Calculated properties

formula & space group & system & method & remark & result & experiment \\
\hline
SiGe & Pm & - & DFT (PBE) & - & computed E_g (direct) 0.617 eV & - \\
PbLi2NAs & P4/mmm, No. 123 & ε_biax = +1% in the (001) plane & MACE-MPA-0 (machine-learned potential) & without LO-TO splitting & highest-frequency Γ mode without LO–TO splitting 467 cm-1 & - \\
Ti2S3O & Amm2 & +0.8% uniaxial strain along [010] & DFT (PBEsol) & - & volume 16.3 Å3/atom & - \\
RhKRbF6 & F-43m, No. 216 & uniaxial strain ε = -0.75% along [001] & DFT (PBE) & - & electronic DOS in a window of about ±0.2 eV centered on the Fermi energy 0.801 states/eV per atom; spin polarization around the Fermi energy -99.59 %; largest local magnetic moment (spin contribution) 0.678 μ_B & - \\
3R-WS2 & R3m, No. 160 & ε_biax = -1% in the (10-10) plane & optB88-vdW & without LO-TO splitting & highest-frequency Γ mode without LO–TO splitting 427 cm-1 & WS2 (P63/mmc): highest zone-centre phonon 438 cm⁻¹ (at 300 K, by infrared reflectance, on a pressed pellet) \\
Mg3ZnS3Se & Pm & - & PET-MAD-S 1.6+D3(BJ) (machine-learned potential) & - & formation energy per atom -1.50 eV atom⁻¹ & - \\
AlNi2PtCu4 & R-3m, No. 166 & at p = 12 GPa & DFT (PBEsol) & - & volume strain ε_V -5.450 % & - \\
GeBiGaSe4 & I-4m2 & - & PET-MAD-S 1.6 (machine-learned potential) & - & lowest optical-branch frequency at the BZ center (negative for an imaginary mode) -136.2 cm-1 & - \\
Mo4Zr8CN3 & P-3m1, No. 164 & at p = 16 GPa & DFT (r2SCAN) & - & unit-cell parameter a 3.126 angstrom; cell length c 27.98 angstrom; mass density 8.187 g/cm3; mean nearest-neighbour (NN) spacing 2.387 angstrom; d_min(Zr–first shell) 2.239 angstrom; maximum first-shell Zr–neighbour separation r_max 2.253 angstrom & - \\
ScKO2 & R-3m, No. 166 & uniaxial strain ε = +3% along [1-100] & DFT (PBEsol) & - & lowest optical-branch frequency at the BZ center (negative for an imaginary mode) 121.8 cm-1 & - \\
ZrHfCN & P4/mmm, No. 123 & at p = 3 GPa & DFT (PBEsol) & - & electronic DOS in a window of about ±0.2 eV centered on the Fermi energy 0.232 states/eV per atom; ⟨v_F⟩ 8.563 10⁵ m/s & - \\
W2Co2CuAl3 & Pmmm & -0.75% biaxial strain in the (100) plane & EAM (force field) & doubtful: it relaxed to a cell whose proportions differ from the given one's by over 8% & E_strained − E_unstrained 0.543 meV atom⁻¹; mean in-plane stress (negative in compression) -0.805 GPa & - \\
La2CuTiO6 & Fm-3m & - & MACE-MPA-0 (machine-learned potential) & - & K_0 183 GPa & - \\
ordered Ge0.5Si0.5O2 & C2, No. 5 & - & DFT-LDA & - & computed E_g (direct) 4.762 eV & - \\
HfZrNbN3 & P-3m1 & P-3m1 order with 33% unlike pairs & PET-OMat-S (machine-learned potential) & - & transverse wave speed c_T in a polycrystalline solid 3.581 km/s; Debye temperature derived from elastic moduli 525.5 K & - \\
Tl3AsS3 & R3m, No. 160 & at p = 1 GPa & DFT (PBEsol) & - & electron effective mass 0.27 m₀ & - \\
ordered Ga0.5Al0.5Sb & P-4m2, No. 115 & - & DFT (PBEsol) & doubtful & mean electronic dielectric constant ε_∞ 16.61; long-wavelength refractive index n_∞ averaged over polarisation directions 4.075 & - \\
TiNb2HfSi8 & Cm, No. 8 & - & r2SCAN+rVV10 & doubtful: it includes the strain energy of another functional's geometry & formation energy per atom -0.48 eV atom⁻¹ & - \\
Co2VTa & P4/mmm, No. 123 & cell parameters taken from TaVRu2 & DFT (PBE) & - & electronic DOS in a window of about ±0.2 eV centered on the Fermi energy 0.901 states/eV per atom; ⟨v_F⟩ 2.661 10⁵ m/s; spin polarization around the Fermi energy 45.18 %; largest local magnetic moment (spin contribution) 0.615 μ_B & - \\
face-centered cubic W & - & - & MEAM (force field) & doubtful: the cell is unstable against strain in DFT & Hill-averaged shear modulus G_H 38.41 GPa; isotropic Young's modulus in the Voigt–Reuss–Hill (VRH) scheme 110.5 GPa; single-crystal elastic constant C11 307.9 GPa; single-crystal elastic constant C12 294.7 GPa; single-crystal elastic constant C44 98.74 GPa; ν (Hill average) 0.438 & W (Im-3m): shear modulus 160.6 GPa (293 K), Poisson's ratio 0.27 (298 K, typical handbook value, wrought metal); W (bcc, Im-3m): Young's modulus 410 GPa \\
ScB2Sb3 & P-6m2 & on the lattice of AlB2Sb3 & PBE+D3(BJ) & - & mean nearest-neighbour (NN) spacing 2.310 angstrom; average distance from the Sc site to its first coordination shell 2.311 angstrom & - \\
E-phase NiTiSi & - & ε_biax = -1.5% in the (010) plane & SevenNet-l3i5 (machine-learned potential) & - & volume 13.1 Å3/atom & unstrained NiTiSi (Pnma): volume 13.19 Å³/atom (diffraction) \\
half-Heusler CoTiSb & - & +2.4% (111) biaxial strain, out-of-plane dimension fixed & DFT (PBE) & - & lowest optical-branch frequency at the BZ center (negative for an imaginary mode) 207.7 cm-1; mean electronic dielectric constant ε_∞ 21.20; long-wavelength refractive index n_∞ averaged over polarisation directions 4.604 & - \\
ordered W0.5Mo0.5O3 & P2_1/m, No. 11 & ε_biax = -0.5% in the (001) plane & DFT (PBEsol) & - & maximum first-shell O–neighbour separation r_max 1.898 angstrom; strain along the (001) plane normal 0.405 % & - \\
Ti2ZrHfN4 & R3m, No. 160 & - & DFT (r2SCAN) & - & electronic DOS in a window of about ±0.2 eV centered on the Fermi energy 0.341 states/eV per atom & - \\
Zn2SeTe & C2/m & - & rev-vdW-DF2 & - & ⟨d⟩ from the Zn site to its 5 NNs 2.728 angstrom & - \\
HfWCSn & R3m, No. 160 & - & DFT (PBE) & - & electronic DOS in a window of about ±0.2 eV centered on the Fermi energy 0.504 states/eV per atom; ⟨v_F⟩ 4.831 10⁵ m/s & - \\
PbGaIr2 & P-6m2, No. 187 & - & DFT (PBE) & - & computed band-gap energy 0.00 eV & - \\
ordered Hf0.25Ti0.75O2 & Cmmm, No. 65 & - & hybrid DFT (HSE06) & - & computed E_g (direct) 3.675 eV & - \\
ordered PdGe0.5Si0.5 & P2_1, No. 4 & ε_biax = -1.6% in the (001) plane & DFT (PBEsol) & - & unit-cell parameter a 4.873 angstrom; b 4.631 angstrom; cell length c 5.324 angstrom; mass density 8.707 g/cm3; mean nearest-neighbour (NN) spacing 2.465 angstrom; d_min(Ge–first shell) 2.606 angstrom & - \\
BiSbSeTe2 & Cm, No. 8 & - & PET-OMat-S+D3(BJ) (machine-learned potential) & without LO-TO splitting & highest-frequency Γ mode without LO–TO splitting 174 cm-1 & - \\
NbTaO5 & P2/m, No. 10 & ε_biax = -1.2% in the (001) plane & DFT (PBEsol) & doubtful & m_h* (harmonic average over directions) 4.513 m₀ & - \\